Crystal  Symmetry  System  Functional  Remark  Calculated direct gap E_g,dir [eV]  observed
hexagonal copper(I) cyanide (CuCN)  P6mm  biaxially strained by -1.2% in the (11-20) plane  BLYP  doubtful: it relaxed to a cell whose proportions differ from the given one's by over 8%  2.358  -
triclinic KPH  P1  -1.5% uniaxial deformation along [100]  PBEsol  -  1.827  -
SrCl2  P-3m1  -  r2SCAN+D3(BJ)  -  5.785  SrCl2 (Fm-3m): band gap = 7.5 eV (Cl K and L2)
monoclinic SbAlO3  Cm  -  r2SCAN+rVV10  -  3.236  -